titanium gallium nitride (Ti₄GaN₂) (space group Cmcm), Cd_Ga, on 1 of 6 sublattice sites by GAM (remark: doubtful: it includes the strain energy of another functional's geometry) -> substitution energy 2.20 eV
Zr3TiO8 (space group Cmmm), (100) surface, 10.1 Å film by rigid-ion Morse (force field) -> surface energy 2.02 J/m²
ytterbium tin germanide (Yb₂SnGe₂) (space group P4/mbm), V_Sn (q = 0), 30-atom host supercell by r²SCAN (remark: doubtful: the average over energy may be far from the value at the Fermi level itself, and can even change the other way) -> density of states within about 0.4 eV of the Fermi level 4.449 states/eV per atom
NaMoO2 (space group P-1), neutral Mo-on-Na antisite (site 2 of 2), 32-atom cell, from the pure elements by SCAN+rVV10 (remark: doubtful: it includes the strain energy of another functional's geometry) -> defect formation energy 7.04 eV
Ti₂Ta₂Co intermetallic (space group I4/mmm), Ti_Ta (q = 0), 25-atom host supercell by SOGGA (remark: doubtful) -> net spin moment of the cell 1.139 μB
Sr₂H₃NO₆ (space group P6̄2m), K_Sr, on 1 of 4 sublattice sites by HLE17 -> net spin moment of the cell 1.01 μB, largest spin moment on one atom 0.141 μB
CdHg₅STe₅ (space group Cm), Te_Hg (q = 0) (site 5 of 5), 36-atom host supercell, chemical potentials taken from the elemental phases by PET-MAD-S 1.6 (machine-learned potential) -> defect formation energy 1.77 eV
LaAgZn₂ intermetallic (space group Pnma), (001) surface plane, 15.3-Å-thick slab by SOGGA -> density of states within about 0.2 eV of the Fermi level 0.787 states/eV per atom
MoFePtNi intermetallic (space group I4̄m2) by EAM (force field) -> elastic constant C11 106.1 GPa, elastic constant C12 182.7 GPa, elastic constant C13 151.4 GPa, elastic constant C33 240.9 GPa, elastic constant C44 75.47 GPa
Mg2CdZnSe4 (space group Cm), (010) surface, 10.4 Å film by HSE -> mean distance to the nearest neighbour 2.501 Å, distance between the film's outermost nuclei 8.971 Å, shortest distance between two atoms 2.379 Å
strontium yttrate (space group Cmcm), Na_Sr, 25% Na substitution by r2SCANh -> theoretical widest gap near the Fermi level 4.131 eV, theoretical gap between filled and empty levels 0.000 eV, net spin moment of the cell 1 μB, largest spin moment on one atom 0.175 μB [observed: undoped SrY2O4 (Pnma): band gap = 6.1 eV (vacuum-ultraviolet reflectance)]
Cu₃VS₃Se (space group R3m), Cl_S, on 1 of 12 sublattice sites by r²SCAN -> lattice constant a 7.771 Å, lattice constant c 9.291 Å, mean distance from the doped site to its 4 nearest neighbours 2.551 Å, change in volume per atom 1.852 %
Ni₂Cu intermetallic (space group C2/c), (001) surface plane, 8.1-Å-thick slab by PBEsol+DMFT -> largest lasting moment of a d shell in the paramagnet 0.513 μB, largest instantaneous moment of a d shell 1.024 μB, mass enhancement of the quasiparticles 2.939
MgIr₂Sn₂ intermetallic (space group P3̄m1) by vdW-DF-cx -> density of states within about 0.2 eV of the Fermi level 0.404 states/eV per atom
Si₃C (space group P3̄m1), C_Si (q = 0) (next to 3 C), 32-atom host supercell by HSE -> density of states within about 0.4 eV of the Fermi level 0.124 states/eV per atom
MnIrCoAl intermetallic (space group F4̄3m) by SevenNet-0 (machine-learned potential) -> shear modulus (Hill average) 37.32 GPa, Young's modulus (Hill average) 105.6 GPa, elastic constant C11 226.9 GPa, elastic constant C12 194.5 GPa, elastic constant C44 64.56 GPa, Poisson's ratio (Hill average) 0.414